{"formula": "Li2SrSiS4", "sg": "I-42m", "xc": "DFT (r2SCAN)", "calculated band gap [eV]": 3.2, "experiment": "band gap 3.94 eV (powder, 295 K, diffuse reflectance)"}
{"formula": "tungsten manganese boride (W3MnB4)", "sg": "Pmm2", "xc": "DFT (r2SCAN)", "permittivity at 633 nm (ε1)": -0.63, "permittivity at 633 nm (ε2)": 23}
{"formula": "sodium hafnium vanadium selenide (Na3HfV2Se6)", "sg": "C2/m", "xc": "DFT (r2SCAN)", "energy of formation [eV per atom]": -1.3}
{"formula": "Rb2MgIBr3", "sg": "Immm", "xc": "r2SCAN+rVV10", "mean Bader charge (Rb) [e]": 0.86, "mean Bader charge (Mg) [e]": 1.71, "mean Bader charge (I) [e]": -0.83, "mean Bader charge (Br) [e]": -0.87}